DFT results

Calculations on orthorhombic MoGeSi [Pmc21] with PBE (remark: doubtful: it includes the strain energy of another functional's geometry) yield a formation energy of -0.30 eV/atom.
Calculations on rhombohedral FeBiLaScO6 [R3] (uniaxial strain ∥ [0001]: -0.75%) with PBEsol (remark: not the ground state) yield a net magnetic moment of 0.50 μB/atom.
With PBE, we obtain for monoclinic InScSi2O7 [C2] a bulk modulus of 154 GPa.
With PBEsol, we obtain for trigonal ordered In0.5Al0.5As0.5Sb0.5 [P3m1] ((10-10) in-plane biaxial strain of -0.75%) (remark: without LO-TO splitting) a highest zone-center phonon frequency of 341 cm-1.
With r2SCAN+rVV10, we obtain for orthorhombic PbCdTi2 [Pmmm] ((001) in-plane biaxial strain of +1.5%) a volume of 19.6 Å³/atom.
With PET-OMat-S (machine-learned potential), we obtain for orthorhombic ordered AuGa0.5Al1.5 [Pmmm] a formation energy of -0.12 eV/atom.
With PBEsol, we obtain for rhombohedral Bi7Pt4Sb [R3] ((0001) in-plane biaxial strain of +1.6%) a strain normal to the (0001) plane of -1.953 %.
With HSEsol, we obtain for rhombohedral FeBi2ScO6 [R3] (remark: not the ground state) a net magnetic moment of 0.50 μB/atom.
Calculations on a sheet of GeAsSe (biaxially strained in plane by +3%) with r2SCAN yield an electron affinity of 4.04 eV.
With LDA, we obtain for Ru4C [Pm-3m] (remark: doubtful: it includes the strain energy of another functional's geometry) a formation energy of 0.45 eV/atom.
With EAM (force field), we obtain for trigonal Cu2Au [P-3m1] (uniaxial strain ∥ [0001]: -3%) (remark: without LO-TO splitting) a highest zone-center phonon frequency of 278 cm-1.
With WC, we obtain for hexagonal Nb2CO [P-6m2] a density of states within about 0.2 eV of the Fermi level of 0.126 states/eV per atom.
With PET-MAD-S 1.6 (machine-learned potential), we obtain for trigonal VGaRb4F12 [P-3m1] a volume of 16.4 Å³/atom.
With PBEsol, we obtain for orthorhombic Sn2CuIn [Pmma] a formation energy of 0.06 eV/atom.
Calculations on tetragonal PdFe2Ru [P4/mmm] (at 8 GPa) with MACE-MPA-0 (machine-learned potential) yield a volume of 13.1 Å³/atom.
With PBEsol, we obtain for Ag3Cu3Al2 [Pm] a formation energy of -0.08 eV/atom.
With PBE, we obtain for hexagonal HCdOCl [P63mc] (uniaxial strain ∥ [11-20]: -1.2%) a volume of 16.1 Å³/atom. In the lab, unstrained HCdOCl (P63mc) shows a volume of 14.87 Å³/atom (diffraction).
With PBEsol, we obtain for monoclinic AlIn2Cu3O6 [C2/m] a shear modulus (Hill average) of 46.73 GPa, a Young's modulus (Hill average) of 126.7 GPa, a Poisson's ratio (Hill average) of 0.356, a longitudinal speed of sound in a polycrystal of 5.863 km/s and a transverse speed of sound in a polycrystal of 2.776 km/s.
With PET-OMat-S (machine-learned potential), we obtain for trigonal Hg2Cd4SSe5 [P3m1] (ε = +1% along [0001], all other strain components zero) an energy relative to the unstrained cell of 0.686 meV/atom and a uniaxial stress, positive in tension of 0.732 GPa.
With HSE06@PBE, we obtain for cinnabar CdTe [P3121] (on the lattice of HgTe) a computed smallest direct gap of 0.929 eV. In the lab, unstrained CdTe (F-43m) shows a band gap of 1.45 eV (298 K).
Calculations on KHgBr3 [R3c] with HSE06 yield a computed smallest direct gap of 1.075 eV.
Calculations on YAu4In [F-43m] with LDA yield a volume of 19.2 Å³/atom.
Calculations on orthorhombic Ti2NbHfO8 [Pmmm] ((001) in-plane biaxial strain of -1.2%) with PBEsol yield a density of states within about 0.4 eV of the Fermi level of 0.418 states/eV per atom, an energy relative to the unstrained cell of 6.387 meV/atom and a mean in-plane stress, positive in tension of -7.476 GPa.
Calculations on zinc-blende TiC [F-43m] with RPBE yield a volume of 13.5 Å³/atom. Measurements on TiC (Fm-3m) find a volume of 10.13 Å³/atom (diffraction).